When C15 TiCo2 is calculated with DFT (PBE), the cell volume per atom is 12 Å^3/atom. When it is measured, the volume is 12.55 Å³/atom (diffraction).
We ran DFT (PBE) on KAlMo2O8 (potassium aluminum molybdate) [P-3m1] ((0001) biaxial strain, ε = -2.4%) and found that its energy difference ΔE with respect to the unstrained lattice is 10.53 meV per atom and its half-trace of the in-plane stress tensor (compression negative) is -4.112 GPa.
When CoNiAl2 [P21] (at 6 GPa) is calculated with r²SCAN+rVV10, the N(E) within ~0.2 eV of E_F is 0.714 states/eV per atom.
We ran DFT (r2SCAN) on ordered Cu2Sb0.25As0.75 [Amm2] and found that its d_max from Cu to its first coordination shell is 2.773 Å.
We ran DFT (PBEsol) on YInB2N4 [R3m] and found that its cell volume per atom is 11 Å^3/atom.
We ran DFT (r2SCAN) on an isolated sheet of HfPtS4 and found that its theoretical band gap is 1.1 eV.
When ordered CsCl0.5Br0.5 [P4/mmm] ((001) biaxial strain, ε_∥ = +3%, ε_⊥ = 0) is calculated with GW (G0W0@PBEsol), the theoretical minimum direct band gap is 6.882 eV.
When ordered Hf0.5Zr0.5N [C2/m] (atomic ordering with R-3m symmetry) is calculated with SevenNet-l3i5 (machine-learned potential), the E − E(C2 ordering) is -4.550 meV per atom.
We ran DFT (PBE) on CuGaI4 [I-4] (remark: doubtful) and found that its harmonic mean of the directional hole effective masses is 1.482 m_0.
When Ge3As4 [P6_3/m] is calculated with PET-MAD-S 1.6 (machine-learned potential) (remark: without LO-TO splitting), the ω_max(Γ) is 271 1/cm.
When Cu2ZnHfSe4 [I-42m] is calculated with DFT (PBEsol) (remark: doubtful), the CBM effective mass is 0.56 m_0.
When ordered LiTa0.5Nb0.5O3 [R3] (12% unlike-species pairs, R3 ordering) is calculated with DFT (PBE), the theoretical band gap is 2.4 eV.
When TaCrN2 [Pmm2] is calculated with DFT (PBE), the cell volume per atom is 10 Å^3/atom.
When Cs2AgLaCl6 [Fm-3m] is calculated with DFT (PBE), the density is 3.533 g cm⁻³, the average distance from each atom to its closest neighbor is 3.000 Å, the a is 11.09 Å and the mean Ag-site bond distance (CN = 6) is 2.769 Å.
When Mg7Li [P-6m2] ((0001) biaxial strain, ε = -1.5%) is calculated with DFT (PBEsol), the a is 6.238 Å, the cell length c is 5.092 Å, the density is 1.713 g cm⁻³, the average distance from each atom to its closest neighbor is 3.103 Å, the distance from lithium to the closest atom in its first coordination shell is 3.107 Å and the d_max from Li to its first coordination shell is 3.119 Å.
When CuAl3 [C2/m] (+2.4% strain along the [100] axis, no transverse cell relaxation) is calculated with EAM (force field), the energy difference ΔE with respect to the unstrained lattice is 5.951 meV per atom and the uniaxial stress (+ tensile, − compressive) is 5.472 GPa.
We ran DFT (PBEsol) on B2 ruthenium aluminide (uniaxial [001] strain of -1.6%) and found that its lowest optical phonon frequency at Γ (imaginary shown as negative) is 323.3 1/cm.
We ran HSE06@PBE on an isolated sheet of ordered GeS0.25Se0.25Te0.5 (ε_biax = +0.8% in plane) and found that its conduction band minimum below the vacuum level is 3.5 eV.
When BiAl3O6 [R3] is calculated with DFT (PBE), the cell volume per atom is 10 Å^3/atom.
We ran DFT (PBE) on V12AlSn3 [Pmmm] and found that its ΔE_f is -0.1 eV atom⁻¹.
When ordered Rb0.5K0.5CaF3 [Fm-3m] is calculated with DFT (PBE), the shear modulus (VRH average) is 25.85 GPa, the E_VRH is 65.71 GPa, the c11 is 103.0 GPa, the c12 is 20.24 GPa and the c44 is 18.68 GPa.
We ran DFT (PBE) on rhombohedral lithium manganese(III) oxide (remark: not the ground state) and found that its density is 4.176 g cm⁻³, its average distance from each atom to its closest neighbor is 2.074 Å, its a is 2.981 Å, its cell length c is 14.55 Å and its mean Mn-site bond distance (CN = 6) is 2.041 Å. In experiments on LiMnO2 (orthorhombic, Pmmn), the density is 4.2 g/cm³.
When WTaAl10 [P312] is calculated with EAM (force field), the c44 is 13.78 GPa.
We ran MACE-MPA-0 (machine-learned potential) on TiSi (titanium monosilicide) [Fm-3m] and found that its cell volume per atom is 16 Å^3/atom.